C8H9N3O2 (P-1): theory against experiment

Volume: lab: 9.11 Å³/atom (120 K, diffraction) | calculated: r2SCAN+rVV10 8.66 Å³/atom